Simulation summary

1. In2GaAl3P6 (P3m1): CAM-B3LYP calculated largest gap near E_F 4.729 eV, calculated HOMO-LUMO energy gap ΔE_HL 4.729 eV
2. Mg2CdZn4O7 (Cm), neutral magnesium vacancy defect (site 1 of 2), 28-atom cell: HSE12s (remark: doubtful: the cell, or its vacuum, may be too small for this result) calculated largest gap near E_F 0.835 eV
3. tetragonal Zn3P2, substitutional bismuth impurity at the phosphorus site (site 1 of 3), 1 in 16: r2SCANh calculated largest gap near E_F 0.863 eV, calculated HOMO-LUMO energy gap ΔE_HL 0.863 eV [experiment: undoped Zn3P2 (P42/nmc): band gap = 1.5 eV]
4. geikielite (MgTiO3) (R-3), Mn substituting for Mg, 1 in 8: hybrid DFT (HSE06) calculated largest gap near E_F 3.366 eV, calculated HOMO-LUMO energy gap ΔE_HL 3.366 eV, M_tot per cell 5 μB, largest local magnetic moment (spin contribution) 4.304 μB [experiment: undoped MgTiO3 (R-3): band gap = 3.7 eV (298 K)]
5. Al6P2As3Sb (P3m1): RS-DDH calculated largest gap near E_F 1.165 eV, calculated HOMO-LUMO energy gap ΔE_HL 1.165 eV
6. beta-As2Te3, substitutional phosphorus impurity at the arsenic site, 1 in 14: PBEsol+D3(BJ) calculated largest gap near E_F 0.209 eV, calculated HOMO-LUMO energy gap ΔE_HL 0.209 eV [experiment: undoped As2Te3 (C2/m): band gap = 1.0 eV (298 K)]
7. ZrNiGe half-Heusler, substitutional boron impurity at the germanium site, 1 in 8: DFT-PBEsol calculated largest gap near E_F 0.722 eV, calculated HOMO-LUMO energy gap ΔE_HL 0.000 eV
8. Al3PAs2 (Pm): DD-PBE0 calculated largest gap near E_F 2.087 eV, calculated HOMO-LUMO energy gap ΔE_HL 2.087 eV
9. Zr3Ni4Bi2Sb2 (Fmm2), substitutional vanadium impurity at the zirconium site (site 2 of 2), 1 in 9: DFT (r2SCAN) calculated largest gap near E_F 0.207 eV, calculated HOMO-LUMO energy gap ΔE_HL 0.000 eV
10. Ba2BiTaO6 (R-3), substitutional chlorine impurity at the oxygen site, 1 in 24: r2SCAN+rVV10 calculated largest gap near E_F 2.219 eV, calculated HOMO-LUMO energy gap ΔE_HL 0.000 eV [experiment: Ba2BiTaO6 (R-3): band gap = 3.2 eV (film, 40 nm, optical absorption)]
11. LiCO2 (P2_1/c), substitutional boron impurity at the carbon site, 1 in 8: DD-RSH-CAM (remark: doubtful) calculated largest gap near E_F 5.675 eV
12. WO3 (Pm-3m), Re substituting for W, 11.1% Re: hybrid DFT (HSE06) (remark: doubtful: the cells may differ in a second way, such as a distortion that only some of them made, so their differences needn't come from the stated change) calculated largest gap near E_F 1.532 eV [experiment: undoped WO3 (P21/c): band gap = 2.8 eV (approximate)]
13. NaBa3BiO6 (R-3c), substitutional lithium impurity at the sodium site, 1 in 4: DD-r2SCANH calculated largest gap near E_F 4.593 eV, calculated HOMO-LUMO energy gap ΔE_HL 4.593 eV
14. Ba2ZrPdO6 (Fm-3m), substitutional titanium impurity at the zirconium site, 1 in 4: HISS calculated largest gap near E_F 3.033 eV, calculated HOMO-LUMO energy gap ΔE_HL 3.033 eV
15. InGaAs2 (R3), neutral In vacancy (site 2 of 2), 32-atom cell: hybrid DFT (HSE06) calculated largest gap near E_F 0.223 eV, calculated HOMO-LUMO energy gap ΔE_HL 0.000 eV [experiment: Ga0.5In0.5As (alloy, F-43m): band gap = 0.72 eV (polycrystal, 300 K, direct, n = 5e16 to 2.5e18 cm-3, photoconductivity)]
16. SrTa4O11 (P6_322), substitutional magnesium impurity at the tantalum site (site 2 of 2), 1 in 8: hybrid DFT (HSE06) calculated largest gap near E_F 2.537 eV, calculated HOMO-LUMO energy gap ΔE_HL 0.425 eV, M_tot per cell 3 μB, largest local magnetic moment (spin contribution) 0.690 μB
17. In2SeS (P6_3mc): HSE06+D3(BJ) calculated largest gap near E_F 1.414 eV, calculated HOMO-LUMO energy gap ΔE_HL 1.414 eV
18. Ga4Al2N5P (R3): GW (G0W0 from r2SCAN) calculated largest gap near E_F 3.278 eV, calculated HOMO-LUMO energy gap ΔE_HL 3.278 eV
19. Ba2AuSb (Fm-3m): CAM-B3LYP calculated largest gap near E_F 3.299 eV, calculated HOMO-LUMO energy gap ΔE_HL 3.299 eV
20. La2MoO6 (I4_1/acd), substitutional germanium impurity at the molybdenum site, 1 in 4: r2SCAN0 calculated largest gap near E_F 2.510 eV, calculated HOMO-LUMO energy gap ΔE_HL 2.299 eV, M_tot per cell 2 μB, largest local magnetic moment (spin contribution) 0.457 μB [experiment: La2MoO6 (I41/acd): optical gap = 3.65 eV (at an unstated temperature, by reflection spectroscopy, on a powder)]
21. In2Al3PAs4 (R3m), substitutional magnesium impurity at the indium site (site 2 of 2), 1 in 8: hybrid DFT (HSE06) calculated largest gap near E_F 1.325 eV, calculated HOMO-LUMO energy gap ΔE_HL 0.000 eV
22. Sr2H3NO6 (P-62m), Si substituting for N, 25% Si: mBEEF calculated largest gap near E_F 3.157 eV, calculated HOMO-LUMO energy gap ΔE_HL 0.000 eV
23. PbBi3Fe3TiO12 (P1), neutral Pb-on-Bi antisite (site 2 of 3), 40-atom cell: DFT (r2SCAN) (remark: not the ground state) calculated largest gap near E_F 0.518 eV, calculated HOMO-LUMO energy gap ΔE_HL 0.386 eV
24. MgBe2Te3 (Cc), substitutional gold impurity at the beryllium site (site 1 of 2), 1 in 12: hybrid DFT (HSE06) calculated largest gap near E_F 2.000 eV, M_tot per cell 1 μB, largest local magnetic moment (spin contribution) 0.170 μB